First-principles data

LuCs₃Cl₆ in I4/m; HSE06; calculated smallest direct gap: 6.49 eV
Li2HfO3 in C2/c; HSE06; calculated smallest direct gap: 6.10 eV
Mo₂SnPbS₆ in Pc; HSE06; calculated smallest direct gap: 1.06 eV
Cs2PdS2 in Immm; HSE06; calculated smallest direct gap: 2.64 eV
FLiBe (Li₂BeF₄) in Cmcm; HSE06; calculated smallest direct gap: 10.34 eV
LuHfNbO6 in Pc; PBE; calculated smallest direct gap: 3.35 eV
InAl2AsP2 in Cmc21; HSEsol; calculated smallest direct gap: 2.40 eV; density ρ: 3.77 g cm⁻³; decomposition energy (negative if stable): 28 meV/atom
AlLuTeO₆ in P312; HSE06; calculated smallest direct gap: 5.70 eV; density ρ: 6.81 g cm⁻³; decomposition energy (negative if stable): -15 meV/atom
LuLiGeO₄ in I4̄; HSE06; calculated smallest direct gap: 6.20 eV
Au₇P₁₀I in P3̄1m; HSE06; calculated smallest direct gap: 1.11 eV
PbZrS3 in Pnma; HSE06; calculated smallest direct gap: 2.02 eV
lanthanum metaborate (LaB₃O₆) in R3; r2SCAN; calculated smallest direct gap: 5.38 eV
Cd₂SiTe₄ in I4̄2m; HSEsol; calculated smallest direct gap: 2.43 eV; density ρ: 5.41 g cm⁻³
Co2CrAsO6 in R3; r2SCAN+U; calculated smallest direct gap: 2.88 eV
PtCs₂Xe in Fm3̄m; HSE06; calculated smallest direct gap: 2.50 eV
La₃RbO₅ in P6₃mc; HSE06; calculated smallest direct gap: 4.66 eV
RbCs₂I₃ in Immm; HSEsol; calculated smallest direct gap: 4.83 eV; calculated band gap including spin-orbit coupling: 4.48 eV; density ρ: 3.77 g cm⁻³; decomposition energy (negative if stable): 3 meV/atom
MoZrBr₂Cl₆ in P2; r2SCAN+U+rVV10; calculated smallest direct gap: 1.29 eV
AlKCs₂F₆ in P1; r2SCAN; calculated smallest direct gap: 7.34 eV
lead bromide (PbBr₂) in P6̄2m; r2SCAN; calculated smallest direct gap: 2.94 eV; vs lab value: PbBr2 (Pnma): optical gap 3.93 eV (8 K, two-photon excitation spectroscopy)
AlMg₂F₇ in Cm; HSE06; calculated smallest direct gap: 8.61 eV; density ρ: 2.96 g cm⁻³; decomposition energy (negative if stable): 93 meV/atom
barium cerate (BaCeO₃) in Pm3̄m; r2SCAN; calculated smallest direct gap: 2.68 eV; vs lab value: BaCeO3 (Pnma): optical gap 4.1 eV (at an unstated temperature, by optical absorption spectroscopy)
LiFeP2O7 in C2; PBE+U; calculated smallest direct gap: 2.19 eV; vs lab value: LiFeP2O7 (P21): optical gap 2.58 eV (single crystal, absorption edge in optical transmission)
BiSbF₆ in P1; PBE0; calculated smallest direct gap: 6.79 eV; density ρ: 5.44 g cm⁻³; decomposition energy (negative if stable): 25 meV/atom